[PBEsol] HfOs (Pm-3m): λ⟨ω²⟩ = 30 meV², logarithmic average phonon frequency ω_log = 17.5 meV
[r2SCAN] Ru2TaSn (I4/mmm): formation enthalpy = -0.3 eV per atom
[r2SCAN+rVV10] RbPd2As2 (C2/m): formation enthalpy = -0.5 eV per atom
[phonons alone in PBEsol, at 300 K] CsPd4P3 (P4/mmm): electron mean free path λ (300 K) = 3.8 nm
[HSE06+D3] LaMg2I7 (Cmcm): net magnetization = 0.0 Bohr magnetons per atom
[r2SCAN] LiSnP (R-3m): net magnetization = 0.0 Bohr magnetons per atom
[r2SCAN] TiSnO4 (I-4m2): static k value = 53
[anisotropic Eliashberg theory in PBEsol] Ti2TaIn (P4/mmm): superconducting critical temperature T_c (anisotropic Migdal–Eliashberg) = 1.7 K
[scattering in proportion to the density of states in r2SCAN with spin-orbit coupling] BaPtH6 (R-3m), temperature: 600, doping: 21: thermopower at 600 K for electron doping of 10²¹ cm⁻³ in the DOS scattering model = -34 μV/K, Seebeck coefficient at 600 K and a hole concentration of 10²¹ cm⁻³ with a scattering rate proportional to the density of states = 42 μV/K
[r2SCAN] NaLuGe (F-43m), temperature: 300, grain: 50: r2SCAN-BTE phonon thermal conductivity at 300 K, maximised over all directions = 9.48 W/(m K), 300 K lattice thermal conductivity (LTC) in the lowest-κ direction from r2SCAN Boltzmann transport calculations = 9.48 W/(m K), anisotropy factor κ_lat(max)/κ_lat(min) at T = 300 K from the BTE with the r2SCAN meta-GGA = 1.00, directionally averaged lattice thermal conductivity κ_l at 300 K for a monoisotopic composition (Peierls–Boltzmann equation, r2SCAN) = 9.52 W/(m K), mean ratio of phonon line width to phonon frequency at 300 K (DFT-BTE, r2SCAN) = 2.0 %, fractional contribution of intermode tunnelling to κ_ph at T = 300 K from the phonon Boltzmann equation in r2SCAN = 1 %
[PBEsol] LaSi2 (P6/mmm): cell volume per atom = 21 Å³/atom
[r2SCAN+rVV10] CsCuF4 (P4/mmm), treated as non-magnetic: formation enthalpy = -2.2 eV per atom
[r2SCAN+rVV10] Na2Ti2Sb2O (I4/mmm): formation enthalpy = -1.3 eV per atom
[r2SCAN+rVV10] TlBi (P4/mmm): theoretical density = 11.07 g/cm3, E_coh = 2.42 eV per atom, DOS(E_F) = 0.484 per eV per atom
[r2SCAN+rVV10] BiSbSe2S (P3m1): formation enthalpy = -0.3 eV per atom
[PBE] Bi2Te3 (R-3m): static k value = 70; vs experiment: static permittivity 75 (single crystal, along c, 15 K, far-infrared reflectivity)
[r2SCAN, with polar phonons by Feynman's polaron] NaScCr2O8 (I-4m2): electron large-polaron effective mass = 1.986 m_e
[r2SCAN] SnGeO4 (I-4): conduction-band effective mass = 0.52 m_e
[r2SCAN] YPd2Al3 (P6/mmm): intrinsic resistivity at 300 K = 14 μΩ cm
[the Bethe-Salpeter equation (on r2SCAN's bands)] demicheleite-(Cl) (BiSCl): BSE-calculated electron–hole binding energy of the lowest-lying spin-singlet exciton = 0.200 eV, ΔE_ST = 38.8 meV
[r2SCAN+rVV10] RbAs4O6Br (R3m): net magnetization = 0.0 Bohr magnetons per atom
[r2SCAN+rVV10] NdCdOBr3 (R-3m): formation enthalpy = -2.1 eV per atom
[r2SCAN] Pt4SiH2 (I4/mmm): theoretical density = 15.37 g/cm3, E_coh = 4.83 eV per atom, DOS(E_F) = 0.252 per eV per atom
[PBEsol] NaMgIn2 (P4/mmm): ρ(300 K) for 8 nm × 8 nm wire = 12.3 μΩ cm
[r2SCAN] CaAu (Pnma): theoretical density = 7.84 g/cm3, decomposition energy (negative if stable) = -45 meV per atom, E_coh = 3.60 eV per atom, DOS(E_F) = 0.48 per eV per atom
[r2SCAN, of the electrons alone, at long wavelengths] KSbS2 (C2/c): birefringence = 0.735
[r2SCAN] LiGeON (Pca21), element: N: main component V_zz of the nitrogen EFG tensor = -5.84 10²¹ V/m², EFG asymmetry parameter η at N = 0.04, quadrupole coupling constant (QCC) of ¹⁴N = 2.888 MHz, ν_+(¹⁴N) = 2.196 MHz
[r2SCAN] AuCu3-type PrSn3: K_0 = 60 GPa
[r2SCAN] PbW2O7 (Fmm2): cell volume per atom = 13 Å³/atom
[r2SCAN] Mg2InS2Br3 (C2/m): formation enthalpy = -1.4 eV per atom
[r2SCAN] Na2ZnH4 (Fd-3m): net magnetization = 0.0 Bohr magnetons per atom
[PET-MAD, anharmonic (SCPH), at 300 K, on a structure that the potential relaxed and DFT didn't] BeZnPBr (I212121), temperature: 300: volume at 300 K from SCPH with a machine-learned potential = 20.76 Å³/atom